Computed values

With PBEsol, we obtain for HfN (hafnium mononitride) (space group P6_3/mmc, #194) a formation energy of -1.92 eV per atom. In experiments on HfN (B1, Fm-3m), the formation enthalpy is -88.2 kcal/mol (298 K).
With TPSS, we obtain for Sn2SSe3 (space group Pc, #7) (remark: doubtful: it includes the strain energy of another functional's geometry) a formation energy of -0.39 eV per atom.
Calculations on the (110) facet of CoNiSi2 (space group Pmm2, #25) (6.6 Å thin film) with PBE yield a work function of 4.82 eV.
Calculations on the (11-20) facet of CdMgSSe (space group P3m1, #156) (6.3 Å thin film) with PBE yield a theoretical band gap of 2.47 eV.
Calculations on a platinum substitutional on iridium in IrSn2 (space group Fm-3m, #225) (25% Pt substitution) with BLYP (remark: doubtful) yield a density of states within about 0.4 eV of the Fermi level of 0.375 states/eV per atom.
With PET-OMAD-S+D3(BJ) (machine-learned potential), we obtain for In2PSb (space group P3m1) a bulk modulus of 54 GPa.
With GLLB-SC, we obtain for thallium(I) fluoride-I (remark: doubtful) a hole mass (harmonic mean over directions) of 2.108 m_e.
With LDA, we obtain for the (010) facet of ZrHf3O8 (space group Cmmm, #65) (10.4 Å thin film) an electron affinity of 4.71 eV.
Calculations on the (11-20) facet of GeSi2C2Sn (space group P3m1, #156) (5.2 Å thin film) with r²SCAN yield a mean distance to the nearest neighbour of 1.951 Å, a distance between the film's outermost nuclei of 4.683 Å and a shortest distance between two atoms of 1.563 Å.
Calculations on the (11-20) surface of Li2ZrMoO6 (space group R-3) (7.6 Å film) with vdW-DF2 yield an ionization energy of 6.94 eV.
Calculations on GeTi2VO8 (space group Cmm2) with PBEsol yield a largest spin moment on one atom of 0.857 μB.
Calculations on Ga6PN2As3 (space group P31m, #157) with r²SCAN yield a density of states within about 0.4 eV of the Fermi level of 0.045 states/eV per atom and an energy of mixing from Ga2PAs and Ga2NAs in the P3m1 structure of -19.57 meV/atom.
Calculations on the (100) facet of Sc2Ni2In (space group P4/mbm, #127) (10.6 Å thin film) with PBEsol (remark: doubtful) yield a density of states within about 0.2 eV of the Fermi level of 0.650 states/eV per atom.
With PBE, we obtain for NiSnSb2 (space group R3m, #160) a density of states within about 0.2 eV of the Fermi level of 0.612 states/eV per atom and a mean Fermi velocity of 5.807 10⁵ m/s.
Calculations on SrPd2PAs (space group P4mm) with PBEsol (remark: doubtful: it includes the strain energy of another functional's geometry) yield a formation energy of -0.78 eV per atom.
With PW91+U, we obtain for the (010) facet of CdMnZnTe3 (space group Imm2, #44) (4.4 Å thin film) a magnetic moment of 0.83 μB per atom.
With PBEsol, we obtain for the (001) facet of rutile tungsten dioxide (4.0 Å thin film) a mean distance to the nearest neighbour of 1.947 Å, a distance between the film's outermost nuclei of 2.535 Å and a shortest distance between two atoms of 1.942 Å.
With SCAN, we obtain for a sheet of TaSSe (space group P63mc) (2 layers) a density of states within about 0.2 eV of the Fermi level of 0.750 states/eV per atom.
Calculations on neutral copper in an interstitial position in LaYTa2O8 (space group C2, #5) (24-atom cell, μi = μi(pure element)) with r²SCAN yield a formation energy of 4.38 eV.
With r²SCAN, we obtain for the (11-20) facet of In3P2As (space group P3m1, #156) (6.3 Å thin film) an electron affinity of 4.46 eV.
With PBEsol, we obtain for RbZrFeAs2 (space group I-4m2, #119) a lattice constant a of 4.196 Å, a lattice constant c of 14.37 Å, a density of 5.021 g/cm³, a mean distance to the nearest neighbour of 2.786 Å and a shortest distance between two atoms of 2.574 Å.
With PBE0@PBE, we obtain for HfZrSiGeO8 (space group I-4m2) a theoretical band gap of 7.43 eV.
With WC, we obtain for a film, in (110) orientation, of NaBi (t_film ≈ 12 Å, surface ∥ parent {100}_cubic, outermost Na → Li) a theoretical band gap of 0.00 eV.
Calculations on the (001) surface of Li2AgSn2 (space group I41/amd) (5.0 Å film) with PBEsol yield a theoretical band gap of 0.00 eV.
Calculations on BiSbSeTe2 (space group R3m, #160) with optB88-vdW (remark: doubtful: the gap is so narrow that the bands may be inverted) yield a hole mass (harmonic mean over directions) of 0.123 m_e.
With PBE, we obtain for the neutral phosphorus vacancy in Pt10AuAlP2 (space group Pmmm, #47) (cell size N_atoms = 28) a mean outward shift of the defect site's first shell of neighbours of -0.055 Å and a largest shift of a host atom of 0.085 Å.
With vdW-DF-cx, we obtain for the (100) surface of MgTaNbO6 (space group P-421m) (7.1 Å film) a theoretical smallest direct gap of 2.757 eV.
With PBE+D3(BJ), we obtain for As2Se3 (arsenic selenide) (space group C2/m, #12) a volume of 22.9 Å³ per atom. In experiments on it, the volume is 23.13 Å³/atom (diffraction).
With r²SCAN, we obtain for GaAl4AsSb4 (space group P1, #1) (remark: doubtful) an electron effective mass of 0.18 electron masses.
Calculations on the (11-20) facet of Y2Sc2Si3 (space group P-6m2, #187) (7.1 Å thin film) with PBEsol yield a surface energy of 1.16 J/m².
Calculations on the (101) surface of Ba3In2O6 (space group I4/mmm) (4.1 Å film) with PBE yield an electron affinity of 2.81 eV.
Calculations on Ge2Si3 (space group C2/m, #12) with PBEsol yield a volume of 21.2 Å³ per atom.